ZnSnSb2 [I-42d], -0.75% biaxial strain in the (110) plane by HISS => volume 30.8 Å³/atom
rhombohedral AuCa2N [R3m] by DFT (PBEsol) => volume 19.5 Å³/atom; vs observed: AuCa2N (Cmcm): volume = 19.89 Å³/atom (diffraction)
monoclinic ordered Hg0.25Zn0.75S [Cm] by hybrid DFT (HSE06) => volume 21.4 Å³/atom
orthorhombic ordered Cd0.5Mg0.5S [Pmn2_1] by r²SCAN-L => volume 23.8 Å³/atom
orthorhombic perovskite yttrium indium oxide, +0.8% isotropic strain within the (010) plane by DFT (r2SCAN) => volume 13.0 Å³/atom; vs observed: unstrained YInO3 (P63cm): volume = 13.86 Å³/atom (diffraction)
trigonal I6RbSbZn [P312] by DFT (r2SCAN) => volume 45.5 Å³/atom
MnP-type nickel monosilicide, +0.75% uniaxial deformation along [010] by DFT (PBEsol) => volume 11.8 Å³/atom; vs observed: unstrained NiSi (Pnma): volume = 12.10 Å³/atom (diffraction)
orthorhombic ordered In0.5Al0.5P0.5Sb0.5 [Pmm2], under 2 GPa by PET-MAD-S 1.6 (machine-learned potential) => volume 26.4 Å³/atom
monoclinic CdHgS4Se2Zn4 [Cm] by Stillinger-Weber (force field) => volume 22.5 Å³/atom
orthorhombic calcium disulfide [Immm] by hybrid DFT (HSE06) => volume 23.5 Å³/atom
CuAl2-type NiTa2 by r²SCAN+SOC => volume 15.4 Å³/atom; vs observed: volume = 15.55 Å³/atom (diffraction)
zircon-type lutetium orthovanadate, +1.6% isotropic strain within the (001) plane by DFT (r2SCAN) => volume 13.0 Å³/atom; vs observed: unstrained LuVO4 (I41/amd): volume = 12.80 Å³/atom (298 K, diffraction)
CaYPtGa [Amm2] by PET-OMAD-S (machine-learned potential) => volume 22.8 Å³/atom
GaAlB2N4 [Pm], -3% biaxial strain in the (010) plane by PET-OMat-S (machine-learned potential) => volume 8.0 Å³/atom
TiPd [P4/nmm] by EAM (force field) => volume 16.7 Å³/atom; vs observed: TiPd (Pm-3m): volume = 16.08 Å³/atom (diffraction)
tetragonal Au4CuGa2Y [P4/mmm] by r²SCAN+SOC => volume 17.6 Å³/atom